First-principles data

optB88-vdW predicts that Cd₆Te₄SSe in Cm, No. 8 (remark: doubtful: it includes the strain energy of another functional's geometry) has an energy of mixing from Cd6S5Se and Cd6Te5Se in the P31m structure of 5.330 meV/atom.
revTPSS gives ilmenite-type magnesium metagermanate (remark: doubtful: it includes the strain energy of another functional's geometry) an energy of formation of -2.23 eV per atom. In the lab, MgGeO3 (phase not stated) shows a formation enthalpy of -1208.3 kJ/mol, or -2.5046 eV/atom (298 K).
r2SCAN predicts that OsLiCl₆ in P1̄, No. 2 has a longitudinal speed of sound in a polycrystal of 3.007 km/s, a transverse speed of sound in a polycrystal of 1.756 km/s and an elastic Debye temperature of 204.5 K.
LDA predicts that Li3CoO4 in Cmmm (on the lattice of Li3IrO4) has a net moment of 0.25 μB per atom.
r2SCAN gives Sc3N2S in Immm a density of states within about 0.2 eV of the Fermi level of 0.228 states/eV per atom.
HSE06 predicts that AgTi₂ in I4/mmm, No. 139 (+1% uniaxial strain along [100]) has a volume of 17.2 Å³ per atom.
PET-OMAD-S (machine-learned potential) gives stannite CZTSe (+1% biaxial strain in the (110) plane) an energy relative to the unstrained cell of 1.575 meV/atom and a mean in-plane stress, positive in tension of 1.089 GPa.
HSE12s predicts that PbSnHg₂As₄ in I4̄2m, No. 121 has a density of states within about 0.2 eV of the Fermi level of 0.074 states/eV per atom.
r2SCAN gives magnesium molybdate (MgMoO₄) in Cmcm, No. 63 (remark: without LO-TO splitting) a top optical phonon of 971 cm⁻¹.
PBEsol gives ScK₂CsP₂O₈ in P3̄m1, No. 164 a lowest optical phonon at the zone centre (negative if imaginary) of 53.40 cm⁻¹, a mean electronic relative permittivity of 3.066, a long-wavelength refractive index (mean over directions) of 1.751 and a birefringence (extraordinary less ordinary index) of -0.042.
PBEsol+SOC gives SnNiNb in P6₃/mmc, No. 194 a density of states within about 0.2 eV of the Fermi level of 0.838 states/eV per atom.
r2SCAN gives CaBa₂GeTe₄ in P2/m, No. 10 a density of 5.093 g/cm³, a mean distance to the nearest neighbour of 3.236 Å, a lattice constant a of 8.125 Å, a lattice constant b of 4.679 Å, a lattice constant c of 8.158 Å and a β of the conventional cell of 109.3 °.
PBEsol+DMFT gives AlZnIrTi in F4̄3m, No. 216 (-3% uniaxial strain along [111]) a calculated band gap of 0.29 eV.
rVV10 gives SnSeS₄ in P2/m, No. 10 (at 8 GPa) (remark: without LO-TO splitting) a top optical phonon of 337 cm⁻¹.
PBEsol predicts that Sn₃Sc₂LuO₆ in C2/m, No. 12 has a volume of 15.2 Å³ per atom.
LDA predicts that Mg2Zn3Te5 in I-4m2 (+1.5% uniaxial strain along [110], other dimensions held) has a calculated band gap of 1.50 eV.
optB86b-vdW gives SrCa2Se3 in P-3m1 a calculated band gap of 2.07 eV.
r2SCAN gives In₂Pd in I4/mcm, No. 140 (+1.6% biaxial strain in the (100) plane) (remark: without LO-TO splitting) a top optical phonon of 187 cm⁻¹.
HISS+SOC predicts that HfGaInZnN₄ in Pm, No. 6 has a calculated smallest direct gap of 2.332 eV.
SevenNet-l3i5 (machine-learned potential) gives W₂HfC₂ in Immm, No. 71 a shear modulus (Hill average) of 76.13 GPa, a Young's modulus (Hill average) of 204.9 GPa, a Poisson's ratio (Hill average) of 0.346, a longitudinal speed of sound in a polycrystal of 4.680 km/s, a transverse speed of sound in a polycrystal of 2.272 km/s and an elastic Debye temperature of 324.6 K.
PET-MAD-S 1.6 (machine-learned potential) gives TiAg₂BaF₈ in P2/m, No. 10 (+1.5% biaxial strain in the (100) plane) a volume of 16.1 Å³ per atom.
SevenNet-0 (machine-learned potential) predicts that A15 Nb₃Si has a volume of 16.9 Å³ per atom. As measured, Nb3Si (Pm-3m) has a volume of 18.79 Å³/atom (diffraction).
r2SCAN+SOC gives VBaN₃ in Cmcm, No. 63 (at 8 GPa) a volume of 14.5 Å³ per atom.
r2SCAN predicts that Al₃Ir₄Ti in I4/mmm, No. 139 has a lowest optical phonon at the zone centre (negative if imaginary) of 83.65 cm⁻¹.
r2SCAN predicts that IrKTe₂ in P3̄m1, No. 164 has an energy of formation of -0.65 eV per atom.
r2SCAN+rVV10 predicts that Pd₄Li₄Ge in I4/mmm, No. 139 has a density of states within about 0.2 eV of the Fermi level of 0.420 states/eV per atom.
PBEsol gives palladium tetrafluoride (PdF₄) in Fdd2, No. 43 (remark: doubtful) a mean electronic relative permittivity of 5.066 and a long-wavelength refractive index (mean over directions) of 2.251.
PET-OMat-S (machine-learned potential) gives HgCe in Pm3̄m, No. 221 a volume of 30.3 Å³ per atom. Experimentally, it has a volume of 27.61 Å³/atom (diffraction).
PBEsol gives Zn₂Cd₃MgSe₆ in P3m1, No. 156 (+0.8% biaxial strain in the (11-20) plane) (remark: without LO-TO splitting) a top optical phonon of 302 cm⁻¹.
WC predicts that Tl₂CaBr₄ in C2/m, No. 12 has a hole mass (harmonic mean over directions) of 1.031 m_e.
HSE06 gives MgLa2Ag in Fm-3m a volume of 30.1 Å³ per atom.
PET-MAD-S 1.6 (machine-learned potential) predicts that KCs₂At₃ in P3̄m1, No. 164 (remark: doubtful: it relaxed to a cell whose proportions differ from the given one's by over 8%) has an energy of formation of -1.57 eV per atom.